Relaxed structures from a DFT study of 2H-MoS2 (P63/mmc) with O on 2.08% of the S sites (7.7×10²⁰ cm⁻³); bulk layered crystal, periodic array of neutral dopants, at the undoped r2SCAN+rVV10 lattice

They can include metastable forms, forms that only their symmetry keeps from distorting, and reference structures, such as a clean host or a free molecule. Many lattices were held, and may come from another functional.

A doped cell (24 Mo, 1 O and 47 S atoms), relaxed in r2SCAN+rVV10 on the undoped crystal's lattice:
72
Lattice="0 10.9923 0 -9.5196 5.4962 0 0 0 12.4361" pbc="T T T"
S -3.173 3.66 1.559
S 0 3.663 1.559
S -7.93 6.406 1.559
S -4.759 6.408 1.56
S -1.587 6.408 1.56
S -6.346 9.156 1.559
S -3.173 9.156 1.56
S 0 9.156 1.559
S -7.933 11.904 1.56
S -4.76 11.904 1.56
S -1.589 11.903 1.559
S -6.346 14.652 1.56
Mo 0 1.828 3.111
Mo -4.759 4.576 3.117
Mo -1.586 4.576 3.118
Mo -6.347 7.324 3.118
Mo -3.173 7.324 3.118
Mo 0 7.324 3.117
Mo -7.933 10.072 3.118
Mo -4.76 10.072 3.117
Mo -1.586 10.073 3.118
Mo -6.346 12.82 3.118
Mo -3.172 12.82 3.118
Mo -7.933 15.569 3.118
S -1.582 0.915 4.675
S -3.172 3.659 4.675
S 0 3.654 4.675
S -7.937 6.411 4.675
S -4.76 6.408 4.675
S -1.586 6.407 4.675
S -6.347 9.156 4.675
S -3.173 9.157 4.675
S 0 9.157 4.675
S -7.933 11.904 4.675
S -4.759 11.904 4.675
S -6.347 14.653 4.675
S -3.112 1.828 7.771
S -1.55 4.534 7.771
S -7.954 4.633 7.771
S -4.748 4.577 7.758
S -6.4 7.325 7.771
S -3.169 7.33 7.754
S -7.963 10.031 7.771
S -4.764 10.073 7.758
S -1.558 10.13 7.772
S -9.516 12.835 7.758
S -6.343 12.826 7.754
O -9.517 7.33 8.273
Mo -6.345 3.675 9.31
Mo -3.158 3.659 9.324
Mo -4.765 6.411 9.31
Mo -1.576 6.407 9.311
Mo -6.354 9.155 9.323
Mo -3.168 9.171 9.311
Mo -7.936 11.903 9.311
Mo -4.747 11.907 9.311
Mo -9.516 14.671 9.324
Mo -1.519 0.954 9.361
Mo -7.993 6.45 9.36
Mo -9.516 9.088 9.361
S -7.922 4.594 10.879
S -4.755 4.581 10.87
S -1.569 4.581 10.88
S -6.35 7.317 10.879
S -3.17 7.33 10.862
S -7.943 10.077 10.88
S -4.757 10.077 10.871
S -1.59 10.09 10.88
S -9.516 12.827 10.871
S -6.343 12.826 10.862
S -3.162 12.814 10.88
S -9.515 7.329 11.008
